compound  space group  system  method  remark  result  measured
C2PbSi  P-4m2  -  optB88-vdW  -  formation energy 0.72 eV/atom  -
rocksalt magnesia  -  -  PBE0@PBE  -  theoretical band gap 7.31 eV  band gap 7.77 eV (reflectance)
Pb3HfSn2O9  Cmmm  -  PBE  doubtful  hole mass (harmonic mean over directions) 1.691 m_e  -
MoTaW6  R-3m  shear strain of +6.75% between the [0001] and [1-100] directions  EAM (force field)  -  energy relative to the unstrained cell 31.64 meV/atom; shear stress 9.282 GPa  -
IrMoO5  Amm2  biaxially strained by +3.6% in the (001) plane  r2SCAN  -  lattice constant a 3.897 Å; lattice constant b 4.066 Å; lattice constant c 12.21 Å; density 6.318 g/cm³; mean distance to the nearest neighbour 1.919 Å; shortest distance from O to its first shell of neighbours 1.767 Å  -
wurtzite cadmium(II) sulfide  P63mc  +2% [11-20] uniaxial strain  PET-MAD-S 1.6 (machine-learned potential)  -  energy relative to the unstrained cell 1.309 meV/atom; uniaxial stress, positive in tension 0.876 GPa  -
O6Pb2SnTi  R3m  uniaxial ε_[0001] = +1.6%, ε⊥ = 0  LDA  -  mean electron effective mass 1.01 m_e  -
AsCNb2 MAX phase  -  -  MACE-MPA-0 (machine-learned potential)  -  volume 14.6 Å³/atom  -
AgSiZn  P-6m2  -  PET-MAD-S 1.6 (machine-learned potential)  -  volume 16.4 Å³/atom  -
kotulskite (palladium monotelluride)  -  -  r2SCAN  -  volume 21.8 Å³/atom  volume 21.17 Å³/atom (diffraction)
AlAs2Ga  Cm  Cm-ordered, unlike-pair fraction 56%  PBE  doubtful: it includes the strain energy of another functional's geometry  energy relative to the Cm order with 44% unlike pairs 0.507 meV/atom  -
FeKSe2  C2/c  biaxially strained by -1.5% in the (001) plane  PBEsol  doubtful: the gap is so narrow that the bands may be inverted  mean electron effective mass 2.01 m_e  -